First-principles data

ZrNbGaC (space group P-6m2) / r²SCAN (remark: doubtful: the average over energy may be far from the value at the Fermi level itself, and can even change the other way) / DOS near EF (about ±0.2 eV) 0.325 states/eV per atom
YAu2Al (space group Fm-3m) / SCAN / DOS near EF (about ±0.2 eV) 0.398 states/eV per atom / mean magnitude of the group velocity on the Fermi surface 8.624 10⁵ m/s
Ce3CrN (space group Pm-3m), on the lattice of Ce3AlN / PBEsol / DOS near EF (about ±0.2 eV) 2.453 states/eV per atom / near-EF spin polarization -20.55 %
MgSrCu2 (space group P6_3/mmc) / AM05+SOC / DOS near EF (about ±0.2 eV) 0.473 states/eV per atom
Co2ZrGe2 (space group I4/mmm), +1.6% biaxial strain in the (110) plane, other dimensions held / PBEsol / DOS near EF (about ±0.2 eV) 0.651 states/eV per atom / E(ε) − E(0) 9.413 meV/atom / mean biaxial stress (tension positive) 6.319 GPa
Ag2Ru5 (space group I4/mmm), lattice fixed to that of Ag2Cu5 / r²SCAN / DOS near EF (about ±0.2 eV) 0.886 states/eV per atom
ZrTaHf2 (space group Fm-3m) / LDA / DOS near EF (about ±0.2 eV) 1.669 states/eV per atom / mean magnitude of the group velocity on the Fermi surface 4.074 10⁵ m/s
Mo2Ag2Cu (space group I4mm) / vdW-DF-cx / DOS near EF (about ±0.2 eV) 0.683 states/eV per atom
CuSiP2 (space group I-42d), lattice fixed to that of CuGeP2 / HSE06 / DOS near EF (about ±0.2 eV) 0.486 states/eV per atom
Li3Zn (space group I4/mmm) / PBEsol / DOS near EF (about ±0.2 eV) 0.391 states/eV per atom / mean magnitude of the group velocity on the Fermi surface 8.295 10⁵ m/s
ordered Ge0.8Sn0.2 (space group R3m) / optB88-vdW / DOS near EF (about ±0.2 eV) 0.073 states/eV per atom
Pt3Cu2 (space group P-3m1) / MS0 / DOS near EF (about ±0.2 eV) 0.772 states/eV per atom
alpha-Ti (space group P6_3/mmc), ε_[1-100] = -1.6%, uniaxial / HSE06 / DOS near EF (about ±0.2 eV) 0.555 states/eV per atom / mean magnitude of the group velocity on the Fermi surface 4.230 10⁵ m/s
NiRh2 (space group I4/mmm), lattice fixed to that of IrRh2 / PBEsol+SOC / DOS near EF (about ±0.2 eV) 1.991 states/eV per atom / largest local magnetic moment (spin contribution) 0.467 μ_B / maximum magnitude of the site-projected orbital moment 0.057 μ_B
V3Au2 (space group I4/mmm) / HSE06 / DOS near EF (about ±0.2 eV) 0.525 states/eV per atom
Pd5Ni (space group P4/mmm) / PBEsol+SOC / DOS near EF (about ±0.2 eV) 1.761 states/eV per atom / largest local magnetic moment (spin contribution) 0.859 μ_B / maximum magnitude of the site-projected orbital moment 0.090 μ_B
Pd7Cu (space group Fm-3m) / LDA / DOS near EF (about ±0.2 eV) 1.437 states/eV per atom
TiZn2Sb (space group P4/mmm) / r2SCAN+SOC / DOS near EF (about ±0.2 eV) 0.621 states/eV per atom
CoB (space group Pnma) / BEEF-vdW / DOS near EF (about ±0.2 eV) 0.243 states/eV per atom
TaWSi2As2 (space group P4mm) / PBEsol / DOS near EF (about ±0.2 eV) 0.300 states/eV per atom / arithmetic mean of the Voigt and Reuss shear moduli 115.4 GPa / Hill-averaged Young's modulus 286.2 GPa / second-order elastic constant C11 289.3 GPa / second-order elastic constant C12 141.7 GPa / second-order elastic constant C13 106.7 GPa
Cu2CdSnSeTe3 (space group Cm), ε_[010] = +3%, uniaxial / r2SCAN+SOC / DOS near EF (about ±0.2 eV) 0.023 states/eV per atom / E(ε) − E(0) 4.492 meV/atom / stress along the uniaxial loading direction (positive for tension) 1.653 GPa
VWCu2 (space group Cmmm), lattice fixed to that of VWIr2 / HISS+SOC / DOS near EF (about ±0.2 eV) 0.671 states/eV per atom / mean magnitude of the group velocity on the Fermi surface 3.415 10⁵ m/s
InZn2Sn (space group Fm-3m) / HSE06 / DOS near EF (about ±0.2 eV) 0.438 states/eV per atom / second-order elastic constant C11 47.30 GPa / second-order elastic constant C12 50.77 GPa / second-order elastic constant C44 2.07 GPa
Y3RuAl3Sn2 (space group P-62m) / r2SCAN+rVV10 / DOS near EF (about ±0.2 eV) 0.294 states/eV per atom
Mg3AlN3 (space group P4/mmm) / PBEsol+SOC / DOS near EF (about ±0.2 eV) 0.382 states/eV per atom
CaZnSn (space group P6_3mc), at 0.5 GPa / r²SCAN / DOS near EF (about ±0.2 eV) 0.086 states/eV per atom
AlAg2 (space group I4/mmm) / r²SCAN / DOS near EF (about ±0.2 eV) 0.225 states/eV per atom
Ni2Al (space group I4/mmm) / r²SCAN / DOS near EF (about ±0.2 eV) 0.624 states/eV per atom / mean magnitude of the group velocity on the Fermi surface 3.877 10⁵ m/s / direction-averaged Drude plasma frequency 5.860 eV / intraband plasma frequency ωp (E ∥ ab) 5.742 eV / ωp ∥ c 6.089 eV / ⟨ρλ⟩ (orientational average) 7.019 10⁻¹⁶ Ω m²
CaLuGaSi (space group Amm2), lattice fixed to that of CaLaGaSi / SCAN / DOS near EF (about ±0.2 eV) 0.611 states/eV per atom
Sr4MgAg (space group P4/mmm) / r²SCAN / DOS near EF (about ±0.2 eV) 1.036 states/eV per atom / direction-averaged Drude plasma frequency 3.622 eV / intraband plasma frequency ωp (E ∥ ab) 3.675 eV / ωp ∥ c 3.515 eV / ⟨ρλ⟩ (orientational average) 19.18 10⁻¹⁶ Ω m² / resistivity–mean free path product in the basal plane 18.03 10⁻¹⁶ Ω m²
hexagonal Mn3Ge (space group P6_3/mmc), ε_[0001] = -2.25%, uniaxial / r²SCAN / DOS near EF (about ±0.2 eV) 0.691 states/eV per atom / near-EF spin polarization -21.74 % / largest local magnetic moment (spin contribution) 3.521 μ_B / E(ε) − E(0) 3.859 meV/atom / stress along the uniaxial loading direction (positive for tension) -4.029 GPa [experiment: unstrained Mn3Ge (hexagonal, breathing kagome, P63/mmc): ordered moment = 2.2 μB (for Mn, 10 K, polarized neutron diffraction)]
Ru2PtCuAl2 (space group C2) / SOGGA11 / DOS near EF (about ±0.2 eV) 0.601 states/eV per atom